Simulation summary

Task: estimate the PBEsol result for Ag₂Ni₃Sn₂ [Cm] ((010) in-plane biaxial strain of -4.5%, no out-of-plane cell relaxation).
Answer: density of states within about 0.2 eV of the Fermi level 0.553 states/eV per atom, energy relative to the unstrained cell 64.15 meV/atom and mean in-plane stress, positive in tension -15.83 GPa

In the lab, unstrained SiC (24-layer polytype, R3m) shows a volume of 10.37 Å³/atom (diffraction).
Task: estimate the Tersoff (force field) result for 18H-SiC [P3m1] (-1% biaxial strain in the (11-20) plane).
Answer: volume 9.9 Å³ per atom

Task: estimate the rigid-ion Morse (force field) result for SnSiO₄ [Cmmm] ((010) plane strained biaxially by -0.5%).
Answer: volume 10.0 Å³ per atom

Q: What does MACE-MPA-0 (machine-learned potential) give for In2AlSb3 [Imm2] (on the lattice of Ga2AlSb3)?
A: The lowest optical phonon at the zone centre (negative if imaginary) is 31.98 cm⁻¹.

Task: estimate the PBE+U result for Mg₃CoF₈ [Cmmm].
Answer: largest spin moment on one atom 2.749 μB

Q: What does Stillinger-Weber (force field) give for ZnHgS₂ [P-4m2] (ε_[100] = +1.5%, uniaxial)?
A: The energy relative to the unstrained cell is 1.325 meV/atom and the uniaxial stress, positive in tension is 1.274 GPa.

Q: What does PBE give for Ga₂S₂Te [I4₁md]?
A: The formation energy is -0.57 eV per atom.

Task: estimate the PET-MAD-S 1.6 (machine-learned potential) result for AgPd₆AuSn₄ [P-3m1] (at p = 1.5 GPa).
Answer: volume 17.2 Å³ per atom

Task: estimate the MACE-MPA-0 (machine-learned potential) result for MgCdAl₄O₈ [F-43m].
Answer: formation energy -2.83 eV per atom

Task: estimate the WC result for Sr₂HfPbO₆ [P4/mmm] (remark: doubtful).
Answer: hole mass (harmonic mean over directions) 1.034 m_e

Q: What does PBEsol+U give for Ca₂LaFeO₆ [R-3]?
A: The largest spin moment on one atom is 2.853 μB.

Task: estimate the PBEsol result for WNbMo₂ [P2/m].
Answer: mean distance from the W site to its 8 nearest neighbours 2.740 Å

Task: estimate the WC result for SrCo₂ZrO₆ [P4/mmm] (remark: doubtful).
Answer: density of states within about 0.2 eV of the Fermi level 0.396 states/eV per atom

Task: estimate the PET-OMat-S (machine-learned potential) result for Hg₂SnSe₂Te [I4/mmm].
Answer: volume 27.5 Å³ per atom

Q: What does PET-OMat-S (machine-learned potential) give for Sb₂RuFeO₆ [R3]?
A: The shear modulus (Hill average) is 14.97 GPa, the Young's modulus (Hill average) is 40.78 GPa, the elastic constant C11 is 118.2 GPa, the elastic constant C12 is 71.67 GPa, the elastic constant C13 is 11.23 GPa and the elastic constant C33 is 65.28 GPa.

Q: What does PET-OMAD-S (machine-learned potential) give for SnGe2S3 [Cm] (remark: doubtful: it relaxed to a cell whose proportions differ from the given one's by over 8%)?
A: The formation energy is -0.33 eV per atom.

Q: What does LDA give for zinc-blende HfN?
A: The density of states within about 0.2 eV of the Fermi level is 0.320 states/eV per atom.

Task: estimate the PBE+U result for Cr5Fe6AlO16 [Cm].
Answer: volume 11.0 Å³ per atom

Task: estimate the PBE result for SnGeSi₂O₈ [P2/m].
Answer: theoretical band gap 2.15 eV

Task: estimate the PBEsol result for Nb6InGa [Pm-3].
Answer: formation energy -0.10 eV per atom

Q: What does PBEsol give for Mg₃CdO₄ [Pm-3m] ((001) plane strained biaxially by +2%)?
A: The hole mass (harmonic mean over directions) is 0.601 m_e, the energy relative to the unstrained cell is 6.515 meV/atom and the mean in-plane stress, positive in tension is 4.897 GPa.

Q: What does PBE give for a 2D sheet of In₄Se₃S (biaxial in-plane strain ε = +2%)?
A: The mean electron effective mass is 0.19 electron masses.

Task: estimate the rev-vdW-DF2 result for SnGeBi₂Te₅ [R3m] ((0001) plane strained biaxially by -1.5%).
Answer: strain normal to the (0001) plane 1.377 %

Experimentally, ZnTe (zincblende, F-43m) at ambient pressure has a density of 5.636 g/cm³.
Q: What does PBEsol give for ZnTe [P63mc] (at 4 GPa)?
A: The lattice constant a is 4.192 Å, the lattice constant c is 20.59 Å, the density is 6.137 g/cm³, the mean distance to the nearest neighbour is 2.567 Å, the shortest distance from Zn to its first shell of neighbours is 2.565 Å and the longest distance from Zn to its first shell of neighbours is 2.576 Å.

Q: What does PBE give for Ba₂ZrHfO₆ [P4/mmm] (at the lattice parameters of Ba₂ZrTiO₆) (remark: doubtful)?
A: The hole mass (harmonic mean over directions) is 1.162 m_e.

Q: What does MEAM (force field) give for CoCu₃ [Cmmm] (ε_[100] = +2%, uniaxial)?
A: The volume is 11.8 Å³ per atom.

Q: What does MACE-MPA-0 (machine-learned potential) give for Cu₄BN₂Cl [P4/mmm]?
A: The lowest optical phonon at the zone centre (negative if imaginary) is 54.48 cm⁻¹.

Q: What does PET-OMAD-S (machine-learned potential) give for CdZnO₂ [R3m]?
A: The volume is 13.8 Å³ per atom.

Task: estimate the HSE06 result for GeHfO₃ [Pm-3m].
Answer: theoretical smallest direct gap 2.903 eV

Task: estimate the PBEsol result for PtPdVSi [Pmc2₁].
Answer: volume 14.1 Å³ per atom

In the lab, unstrained ScN (Fm-3m) shows a band gap of 0.9 eV.
Q: What does PBEsol give for ScN [P63mc] (on the lattice of InN)?
A: The theoretical band gap is 2.75 eV.

Q: What does PBEsol give for YIr₅ [P6/mmm]?
A: The formation energy is -0.22 eV per atom.